[GFN1-xTB (tight binding)] Sn5SiGe6 (P31m): Voigt–Reuss–Hill shear modulus = 23.64 GPa, Hill Young's modulus E_H = 63.52 GPa, highest phonon frequency at q = 0 for the cell used in the calculation = 342.7 1/cm, SiGe–SnGe mixing energy (P63mc endmembers as reference) = -24.07 meV per atom, Hill-averaged Poisson ratio = 0.343, Vickers hardness (empirical model) = 3.570 GPa
[LDA] Cu₂TlTe₂ (I4/mmm), (101) facet, 11.7-Å-thick slab: work function φ = 5.09 eV
[PBE] SiGe₃ (Cmcm): ΔE_f = 0.02 eV per atom
[r2SCAN] LaScGe (I4/mmm), (100) facet, 6.5-Å-thick slab: work function φ = 3.20 eV
[HSE06+D3(BJ)] Zn₈Se₂TeS₅ (Pm): calculated E_gap = 1.86 eV
[MACE-MPA-0 (machine-learned potential)] C49 HfSi₂ (Cmcm), (100) facet, 9.1-Å-thick slab: specific surface energy = 2.09 J/m^2
[RPBE] Li₁₆Nb₂N₈O (R3̄), sulfur atom occupying a nitrogen lattice site (S_N) (site 1 of 2), 1 out of 8: total magnetization of the cell = 1 μB, maximum local spin moment = 0.274 μB
[MACE-MPA-0+D3(BJ) (machine-learned potential)] Sr2HfTiO6 (P4/mbm): highest phonon frequency at q = 0 for the cell used in the calculation = 831.4 1/cm
[LDA] PbSi₅Ge₃C₃ (Cm) (remark: doubtful: it includes the strain energy of another functional's geometry): PbSi₅Ge₆–PbSi₅C₆ mixing energy (Cm endmembers as reference) = 287.4 meV per atom
[r2SCAN] HfTiSe₄ (P3̄m1), neutral oxygen in an interstitial position (Oᵢ), 24-atom supercell: average DOS within approximately ±0.4 eV of the Fermi level = 0.095 states/eV per atom
[PET-OMat-S (machine-learned potential)] YAlO₃ (R3̄c): cell volume per atom = 10.4 Å³ per atom [observed: YAlO3 (P63/mmc): volume 12.34 Å³/atom (diffraction)]
[PBE] β′-TiNi₂Al: cell volume per atom = 12.8 Å³ per atom
[LAK] WSeS (P3̄m1), two-dimensional (2D) nanosheet, 5 monolayers (remark: doubtful): conduction band minimum below the vacuum level = 3.53 eV
[PBEsol] YAuPb (F4̄3m), (110) facet, 11.9-Å-thick slab: calculated E_gap = 0.00 eV
[PBE+D3(BJ)] In₃Al₅P₈ (Cm), mercury atom occupying an aluminum lattice site (Hg_Al) (site 4 of 5), 1 out of 10 (remark: doubtful): total magnetization of the cell = 0.268 μB, maximum local spin moment = 0.052 μB
[PET-MAD-S 1.6 (machine-learned potential)] KYS₂ (R3̄m): cell volume per atom = 25.9 Å³ per atom [observed: volume 25.54 Å³/atom (293 K, diffraction)]